First-principles data

Task: estimate the PBE+D3 result for gray antimony (Sb) (-2.4% biaxial strain in the (0001) plane).
Answer: min. optical phonon freq. at Γ (imag. as negative) 116.7 cm-1

Task: estimate the GGA-PBEsol result for tetragonal BaPtSi3 (barium platinum silicide) (I4mm, #107).
Answer: min. optical phonon freq. at Γ (imag. as negative) 117.2 cm-1

Q: What does EAM (force field) give for hcp gold (P63/mmc, #194)?
A: The min. optical phonon freq. at Γ (imag. as negative) is 46.99 cm-1.

Q: What does GGA-PBE give for InBi (P4/nmm) (+1.2% uniaxial strain along [001])?
A: The min. optical phonon freq. at Γ (imag. as negative) is 41.60 cm-1.

Task: estimate the PBEsol+D3(BJ)-ATM result for hexagonal intermetallic AlCu (P-6m2, #187) (+1.6% biaxial strain in the (0001) plane).
Answer: min. optical phonon freq. at Γ (imag. as negative) 188.8 cm-1

Q: What does Stillinger-Weber (force field) give for orthorhombic Cd4STe3 (Pmm2, #25)?
A: The min. optical phonon freq. at Γ (imag. as negative) is 58.51 cm-1.

Q: What does MACE-MPA-0 (machine-learned potential) give for Sc2YN3 (P-3m1)?
A: The min. optical phonon freq. at Γ (imag. as negative) is 151.2 cm-1.

Q: What does SevenNet-0 (machine-learned potential) give for Zn3SeTe2 (I-4m2)?
A: The min. optical phonon freq. at Γ (imag. as negative) is 49.99 cm-1.

Task: estimate the PET-OMat-S (machine-learned potential) result for hexagonal Ta2NbP3 (tantalum niobium phosphide) (P-6, #174).
Answer: min. optical phonon freq. at Γ (imag. as negative) 17.09 cm-1

Q: What does GGA-PBEsol give for a sheet of HfSeTe?
A: The min. optical phonon freq. at Γ (imag. as negative) is 90.22 cm-1.

Q: What does GGA-PBE give for cubic aluminum antimonide (+2% biaxial strain in the (001) plane)?
A: The min. optical phonon freq. at Γ (imag. as negative) is 294.3 cm-1.

Q: What does MACE-MPA-0 (machine-learned potential) give for Zn2InAl3O8 (Cm)?
A: The min. optical phonon freq. at Γ (imag. as negative) is 96.93 cm-1.

Q: What does r²SCAN give for tetragonal LiBGeO4 (I-4, #82)?
A: The min. optical phonon freq. at Γ (imag. as negative) is 241.9 cm-1, the average high-frequency dielectric constant is 2.872, the zero-frequency electronic refractive index (directional average) is 1.695 and the linear birefringence (e-ray index minus o-ray index) is 0.011.
As measured, it has a refractive index of 1.6914 (at 589 nm, greatest principal value).

Q: What does DFT-LDA give for orthorhombic SnPb3S4 (tin lead sulfide) (Cmmm, #65)?
A: The min. optical phonon freq. at Γ (imag. as negative) is 46.55 cm-1.

Task: estimate the r2SCAN+D4 result for cubic perovskite rubidium zinc fluoride (Pm-3m, #221).
Answer: min. optical phonon freq. at Γ (imag. as negative) 125.9 cm-1, average high-frequency dielectric constant 2.400, zero-frequency electronic refractive index (directional average) 1.549 and linear birefringence (e-ray index minus o-ray index) 0.000
Experimentally, it has a refractive index of 1.508 (powder, at 589 nm, grain immersion).

Task: estimate the GGA-PBE result for h-scandium nitride.
Answer: min. optical phonon freq. at Γ (imag. as negative) 225.3 cm-1

Task: estimate the PET-OMat-S (machine-learned potential) result for orthorhombic magnesium germanium nitride (Ima2, #46).
Answer: min. optical phonon freq. at Γ (imag. as negative) -236.3 cm-1

Task: estimate the GGA-PBEsol result for trigonal AlBN2 (P3m1, #156) (at 4 GPa).
Answer: min. optical phonon freq. at Γ (imag. as negative) 301.0 cm-1 and average high-frequency dielectric constant 4.921

Task: estimate the WC result for trigonal LiSi2 (lithium silicide) (P-3m1, #164).
Answer: min. optical phonon freq. at Γ (imag. as negative) 204.6 cm-1

Q: What does r²SCAN give for trigonal Ga3AlAs4 (gallium aluminum arsenide) (P3m1, #156) (+1.2% uniaxial strain along [0001])?
A: The min. optical phonon freq. at Γ (imag. as negative) is 55.45 cm-1.

Q: What does GGA-PBE give for PdNiSn2 (Pmc21)?
A: The min. optical phonon freq. at Γ (imag. as negative) is 65.65 cm-1.

Q: What does SevenNet-0 (machine-learned potential) give for tetragonal YPbPS (P4/mmm, #123) (+2.4% biaxial strain in the (001) plane, other dimensions held)?
A: The min. optical phonon freq. at Γ (imag. as negative) is 30.11 cm-1.

Task: estimate the vdW-DF2 result for rock-salt zirconium nitride (+1.5% biaxial strain in the (001) plane).
Answer: min. optical phonon freq. at Γ (imag. as negative) 399.5 cm-1

Task: estimate the PET-OMat-S (machine-learned potential) result for orthorhombic Mg2Hg2STe3 (Pmm2, #25).
Answer: min. optical phonon freq. at Γ (imag. as negative) 18.83 cm-1